DFT results

Compound; Space group; Case; Theory; Remark; Result; experimental value
Gd2Ge2O7(110) slab; C2/m; 5.5-Å-thick slab; PBEsol; -; highest spin magnetic moment among all atomic sites 6.816 μ_B; -
K4H2ClBr; P2/m; neutral interstitial F, 32 atoms/cell; HSE06; doubtful: the result may have an error that comes from the set-up or the analysis; highest spin magnetic moment among all atomic sites 0.025 μ_B; -
Ga4Al2NP5; P3m1; neutral Ga vacancy (site 1 of 4), 36 atoms/cell; r2SCAN; -; highest spin magnetic moment among all atomic sites 0.407 μ_B; -
PbMn2Br6; C2/m; sheet, 1 layer; r2SCAN+D3(BJ); -; highest spin magnetic moment among all atomic sites 4.617 μ_B; -
KGdTe4; P4/nbm; -; PBEsol; -; highest spin magnetic moment among all atomic sites 6.960 μ_B; -
MnCu3Al6(11-20) slab; P3m1; 6.1-Å-thick slab; r2SCAN; -; highest spin magnetic moment among all atomic sites 3.797 μ_B; -
CsYMnBr6(11-20) slab; P312; 3.5-Å-thick slab; LDA+U+SOC; -; "highest spin magnetic moment among all atomic sites 4.521 μ_B; highest atom-resolved orbital moment mL in absolute value 0.008 μ_B"; -
Ba3Fe2SnO9; P-3m1; -; rSCAN; -; highest spin magnetic moment among all atomic sites 3.459 μ_B; -
Li3UO4; I4/mmm; -; MS1; -; highest spin magnetic moment among all atomic sites 1.055 μ_B; -
BaMnPtO6; P312; -; PBEsol; doubtful: the moment doesn't fit the electron count, so bands are partly filled on this k-mesh; highest spin magnetic moment among all atomic sites 1.705 μ_B; -
Ir4CoAl5; P4/mmm; (110) surface, 8.4 Å film; HSE06; doubtful; highest spin magnetic moment among all atomic sites 1.492 μ_B; -
VTe3; P21/m; -; HSE06+D3(BJ); -; highest spin magnetic moment among all atomic sites 1.418 μ_B; -
K2VCl3F; Immm; -; HSE12s; not the ground state; highest spin magnetic moment among all atomic sites 2.432 μ_B; -
U2SbN2; I4/mmm; -; HSE06; -; highest spin magnetic moment among all atomic sites 1.378 μ_B; -
double perovskite NaLa2RuO6; -; -; optB88-vdW; not the ground state; highest spin magnetic moment among all atomic sites 1.819 μ_B; ordered moment = 1.87 μB (monoclinic double perovskite, for Ru, 4 K, neutron powder diffraction)
stannite-type CuMn2InSe4; I-42m; -; r2SCAN; -; highest spin magnetic moment among all atomic sites 4.354 μ_B; -